First-principles data

Within rSCAN, the (11-20) surface of ordered Si0.5Ge0.5 in R-3m, No. 166 (H-capped slab of thickness 7.9 Å) is found to have an EA of 3.35 eV.
The (11-20) surface of ScTaC2 in R-3m (9.5 Å film) was studied in PET-MAD-S 1.6 (machine-learned potential), where its surface energy per unit area equals 3.26 J m-2.
The (010) surface of Sr3P4 in Fdd2, No. 43 (4.3-Å-thick slab) was studied in MACE-MPA-0 (machine-learned potential), where its surface energy per unit area equals 0.61 J m-2.
The (100) surface of ordered PtGe0.5Si0.5 in Pmma, No. 51 (9.9-Å-thick slab) was studied in r2SCAN meta-GGA, where its surface energy per unit area equals 0.63 J m-2.
Within MACE-MPA-0 (machine-learned potential), a neutral Ni-on-Sc antisite in ScNi2 in Fd-3m (24-atom cell, Ni-rich) is found to have a ΔEf of -0.52 eV.
Within r2SCAN meta-GGA, Na2Te in Pnma, No. 62 (remark: doubtful: it includes the strain energy of another functional's geometry) is found to have a heat of formation of -1.11 eV per atom. Experiment gives Na2Te (II) a formation enthalpy of -84 kcal/mol.
Within r2SCAN meta-GGA, Rh3Pt5 in I4/mmm, No. 139 (remark: doubtful: the average over energy may be far from the value at the Fermi level itself, and can even change the other way) is found to have a DOS within ~0.4 eV of EF of 1.539 states/eV per atom.
Within SevenNet-0 (machine-learned potential), GeBiSbTe4 in R3m, No. 160 (remark: doubtful: it includes the strain energy of another functional's geometry) is found to have a heat of formation of -0.17 eV per atom.
Within HSE06@PBE, a sheet of γ-In2S3 in P-3m1, No. 164 (1-layer-thick film) is found to have a calculated band-gap energy of 1.83 eV. As measured, In2S3 (γ, P-3m1) has an optical gap of 1.88 eV (300 K, As-doped, absorption).
A sheet of PbBrI in R3m, No. 160 (3-layer stack) was studied in DFT (PBE) (remark: doubtful), where its EA equals 3.82 eV.
Within HSE06@PBE, the (101) surface of SnCs2Br2I4 in I4/mmm, No. 139 (20.5-Å-thick slab) is found to have an EA of 5.01 eV.
ordered Mg0.25Zn0.75O in Pm-3m, No. 221 was studied in HSE06 hybrid DFT, where its calculated band-gap energy equals 2.97 eV. When Mg0.25Zn0.75O (alloy, wurtzite, P63mc) is measured, the band gap is 3.8 eV (film, 300 K, optical absorption).